First-principles data

Formula & Space group & System & Theory & Remark & Result & expt. \\
\hline
germanium carbide & P3m1 & biaxially strained by -4.5% in the (0001) plane, cell otherwise fixed & PBEsol & without LO-TO splitting & ω$_{max}$(Γ) 839 cm⁻¹ & - \\
Ca4ZnO5 & I4/mmm & +0.8% uniaxial strain along [001] & PET-OMat-S (machine-learned potential) & - & elastic strain energy 0.430 meV/atom; uniaxial stress σ (positive in tension) 1.277 GPa & - \\
wurtzite cadmium monoxide & - & - & PBE & - & mean atomic volume 16.8 Å3/atom & CdO (Fm-3m): volume = 12.94 Å³/atom (diffraction) \\
ordered Sn$_{0.75}$Ge$_{0.25}$O$_{2}$ & Cm & - & SevenNet-0 (machine-learned potential) & - & mean atomic volume 13.4 Å3/atom & - \\